First-principles data

According to r²SCAN+rVV10, TlFeSbI6 [P-1] has a D_calc of 5.39 g/cc, an energy above the lowest-energy combination of other phases of 65 meV/atom and a crystal binding energy relative to isolated atoms of 2.47 eV per atom.
At the r²SCAN+rVV10 level, RaBa2Sb2 [P-3m1] shows an atomic volume of 45.1 A^3/atom.
According to r²SCAN, LuPtSi2 [Immm] has a D_calc of 10.18 g/cc, an energy above the lowest-energy combination of other phases of -20 meV/atom, a crystal binding energy relative to isolated atoms of 5.82 eV per atom and a total DOS at the Fermi energy of 0.21 per eV per atom.
According to GGA-PBE, Mg2IrH7 [Fm-3m] has a net magnetization of 0.00 μ_B/atom.
At the a constant relaxation time in r²SCAN with spin-orbit coupling level, K3Cu3Sb2 [R-3m] (temperature: 300, doping: 20) shows an n-type Seebeck coefficient S (CRTA, n = 10²⁰ cm⁻³, T = 300 K) of -146 uV/K and a p-type Seebeck coefficient S (CRTA, p = 10²⁰ cm⁻³, T = 300 K) of 286 uV/K.
According to r²SCAN, Ag2BeSiO4 [I-4] has a D_calc of 5.92 g/cc, an energy above the lowest-energy combination of other phases of 9 meV/atom and a crystal binding energy relative to isolated atoms of 5.13 eV per atom.
At the GGA-PBE level, Mg2NiH6 [Fm-3m] shows a D_calc of 2.88 g/cc, an energy above the lowest-energy combination of other phases of 116 meV/atom, a crystal binding energy relative to isolated atoms of 2.45 eV per atom and a total DOS at the Fermi energy of 0.13 per eV per atom.
At the r²SCAN level, NaRu3IrO8 [Cm] shows a D_calc of 7.41 g/cc, a crystal binding energy relative to isolated atoms of 4.99 eV per atom and a total DOS at the Fermi energy of 0.229 per eV per atom.
At the HSE level, ThZrO4 [P2/c] shows a calculated Eg^dir of 6.15 eV, a D_calc of 7.94 g/cc and an energy above the lowest-energy combination of other phases of 37 meV/atom.
At the r²SCAN level, Ti2CuC [P6_3/mmc] shows a max. atomic moment of 0.09 Bohr magnetons, a spontaneous magnetization of 0.11 T, a Fermi-level spin polarization magnitude of 27 % and an energy gain of the FM state over the most stable alternative spin configuration of 2 meV per magnetic atom.
At the r²SCAN level, RbCd2SnP3 [P4_2/mmc] shows an atomic volume of 27.9 A^3/atom.
According to GGA-PBE, LiRhSn4 [I4/mcm] has a D_calc of 7.52 g/cc, an energy above the lowest-energy combination of other phases of -36 meV/atom, a crystal binding energy relative to isolated atoms of 3.69 eV per atom and a total DOS at the Fermi energy of 0.27 per eV per atom.
According to r²SCAN, Rb2OsSbO6 [Fm-3m] has a formation energy per atom of -1.39 eV per atom.
At the r²SCAN+rVV10 level, TaNiB [Cmcm] shows a net magnetization of 0.00 μ_B/atom.
At the r²SCAN+rVV10 level, LiAg2AuCl6 [P-1] shows an atomic volume of 22.1 A^3/atom.
At the r²SCAN level, monoclinic SrAl2O4 shows an atomic volume of 13.7 A^3/atom. In the lab, it shows a volume of 13.71 Å³/atom (diffraction).
According to r²SCAN+U, BeCoSiO4 [I2_12_12_1] has a max. atomic moment of 2.52 Bohr magnetons, a spontaneous magnetization of 0.00 T and an energy gain of the FM state over the most stable alternative spin configuration of -0.7 meV per magnetic atom.
According to r²SCAN+rVV10, 2H-WSe2 [P6_3/mmc] has a D_calc of 9.15 g/cc, an energy above the lowest-energy combination of other phases of -614 meV/atom and a crystal binding energy relative to isolated atoms of 5.21 eV per atom. In the lab, it shows a density of 9.32 g/cm³ and a cohesive energy of 5.13 eV per atom (heats of formation).
According to r²SCAN+rVV10, Ba2Mg2TiN4 [P4_2/mcm] has a D_calc of 4.70 g/cc, an energy above the lowest-energy combination of other phases of 178 meV/atom and a crystal binding energy relative to isolated atoms of 4.62 eV per atom.
According to r²SCAN+rVV10, Cs4RaSbBr3 [R3m] has a formation energy per atom of -1.58 eV per atom.
According to GGA-PBE, Mg3Au2In3 [P4/mmm] has a net magnetization of 0.00 μ_B/atom.
According to r²SCAN, YPt2Si2 [P4/nmm] has a D_calc of 10.36 g/cc, an energy above the lowest-energy combination of other phases of -68 meV/atom, a crystal binding energy relative to isolated atoms of 6.13 eV per atom and a total DOS at the Fermi energy of 0.44 per eV per atom.
According to r²SCAN+rVV10, Cs2CaSnTe4 [I-42m] has a net magnetization of 0.00 μ_B/atom.
According to r²SCAN, CaYReH6 [F-43m] has a D_calc of 5.80 g/cc, an energy above the lowest-energy combination of other phases of -84 meV/atom and a crystal binding energy relative to isolated atoms of 3.73 eV per atom.